monoclinic manganese ferrite in P2/m, No. 10 was studied in r2SCAN+U, where its cell volume per atom equals 11.1 Å³/atom. Experiment gives MnFe2O4 (Fd-3m) a volume of 10.96 Å³/atom (diffraction).